BEEF-vdW gives VPd5 (space group Cmmm, #65) a calculated band gap of 0.0 eV.
r2SCAN predicts that YBi3O2S4 (space group Cm, #8) has a volumetric mass density of 6.860 g cm⁻³, an average nearest-neighbor distance of 2.457 Å, an a-axis lattice constant of 12.92 Å, a lattice constant b of 5.659 Å, a unit-cell edge length c of 6.829 Å and a β angle of the conventional unit cell of 121.8 degrees.
rev-vdW-DF2 predicts that VPd2 (space group Immm, #71) (-2.4% [001] uniaxial strain) has a DOS within ~0.2 eV of E_F of 0.846 states/eV per atom, a Fermi-surface average of v_F of 4.035 10⁵ m/s, an E_strain of 5.550 meV/atom and a σ_uniaxial (tensile > 0) of -5.392 GPa.
r2SCAN gives YPt2Zn (space group I4/mmm, #139) a ΔE_f of -0.9 eV atom⁻¹.
PBEsol+D3 predicts that CsNaPbF6 (space group P312, #149) has a V/N of 21 A^3/atom.
PBEsol predicts that NaMg2InSe3S (space group Cm, #8) has an electron effective mass of 0.21 m0.
HSE06 gives Nb6IrNi (space group Pm-3, #200) a compression modulus of 223 GPa.
PBEsol gives CaAuF5 (space group P-1, #2) ((001) in-plane biaxial strain of +1%) (remark: without LO-TO splitting) a highest-frequency Γ mode without LO–TO splitting of 599 1/cm.
vdW-DF-cx gives omega-Ti (+1.2% [1-100] uniaxial strain) a Fermi-surface average of v_F of 2.143 10⁵ m/s.
HSE06 gives RbKH2 (space group R3m, #160) a calculated band gap of 4.2 eV.
r²SCANh predicts that Mg2CdO3 (space group P42/mmc) (on the lattice of Mg2ZnO3) has a calculated minimum vertical band gap of 2.565 eV.
SevenNet-0 (machine-learned potential) predicts that SiGe (space group Cm, #8) (at 3 GPa) has a V/N of 21 A^3/atom.
HSE06 predicts that BaCd5 (space group P6/mmm) (on the lattice of BaAg5) (remark: doubtful) has a DOS within ~0.2 eV of E_F of 0.349 states/eV per atom.
PET-MAD-S 1.6 (machine-learned potential) gives Al6As5Sb (space group P3m1, #156) a compression modulus of 65 GPa.
PBEsol predicts that ZrCuSn (space group P63mc, #186) ((0001) in-plane biaxial strain of +1%) has a V/N of 18 A^3/atom.
MN12-L predicts that BeO (space group Fm-3m, #225) has a calculated band gap of 10.2 eV. Measurements on BeO (wurtzite, P63mc) find a band gap of 10.5 eV (approximate value).
MACE-MPA-0 (machine-learned potential) gives LuCo2Ge2 (space group I4/mmm, #139) (+3% [001] uniaxial strain) a V/N of 16 A^3/atom.
LDA predicts that Ba3FeNb2O9 (space group P-3m1, #164) has a net magnetization of 0.3 μB per atom.
LDA predicts that ZnGeN2 (space group I-42d) (-1% biaxial strain in the (001) plane) has a V/N of 11 A^3/atom. As measured, unstrained ZnGeN2 (Pna21) has a volume of 11.40 Å³/atom (diffraction).
HSE06 gives Ga3In2P4Sb (space group Cm, #8) a ΔE_f of -0.4 eV atom⁻¹.
N12-SX gives AgTlS (space group P3m1) (on the lattice of KTlS) a calculated minimum vertical band gap of 0.887 eV.
MACE-MPA-0 (machine-learned potential) predicts that BiAuF6 (space group Fm-3m, #225) has a V/N of 21 A^3/atom.
PBEsol gives NbW3Ti2C3 (space group P3m1, #156) a V/N of 13 A^3/atom.
PBEsol predicts that HfSiO4 (space group I41/amd, #141) (-3% [110] uniaxial strain) (remark: without LO-TO splitting) has a highest-frequency Γ mode without LO–TO splitting of 1015 1/cm. Measurements on unstrained HfSiO4 (I41/amd) find a highest zone-centre phonon of 1018 cm⁻¹ (Raman spectroscopy).
r2SCAN gives Ba2Pd2SiGe5 (space group Amm2, #38) (+3.6% shear deformation between [010] and [100]) a DOS within ~0.2 eV of E_F of 0.351 states/eV per atom and a stress in shear of 0.958 GPa.
r2SCAN predicts that W2GaC (space group R3m, #160) ((0001) in-plane biaxial strain of -1.2%) has an a-axis lattice constant of 2.959 Å, a unit-cell edge length c of 20.58 Å, a volumetric mass density of 14.35 g cm⁻³, an average nearest-neighbor distance of 2.287 Å, a minimum first-shell distance around Ga of 2.733 Å and a longest Ga–neighbour distance in the first coordination sphere of 2.959 Å.
HSE06 predicts that SrYCd4 (space group I-4m2, #119) (at the lattice parameters of SrYGa4) (remark: without LO-TO splitting) has a highest-frequency Γ mode without LO–TO splitting of 270 1/cm.
PET-OMat-S (machine-learned potential) predicts that InGa2BP4 (space group R3m, #160) ((0001) in-plane biaxial strain of -0.5%) (remark: without LO-TO splitting) has a highest-frequency Γ mode without LO–TO splitting of 706 1/cm.
r²SCAN+D3(BJ) predicts that TaNbPt2S6Se2 (space group Cm, #8) ((001) in-plane biaxial strain of -4.5%) (remark: without LO-TO splitting) has a highest-frequency Γ mode without LO–TO splitting of 416 1/cm.
LAK gives L12 Mn3Ge (space group Pm-3m) (+2.4% uniaxial strain along [001]) a DOS within ~0.2 eV of E_F of 0.949 states/eV per atom, a Fermi-surface average of v_F of 3.828 10⁵ m/s, a spin polarization near the Fermi level of -61.61 % and a max. atomic spin moment m_s of 3.927 μ_B. When unstrained Mn3Ge (Pm-3m) is measured, the ordered moment is 0.87 μB (powder, for Mn, saturation magnetisation per Mn).
HSE06 predicts that ScZr3Al2 (space group P-4m2) has a DOS within ~0.2 eV of E_F of 0.556 states/eV per atom.
PBEsol predicts that Ca2CoNiIn4 (space group Amm2, #38) has a θ_D from the mean sound velocity of 270.8 K.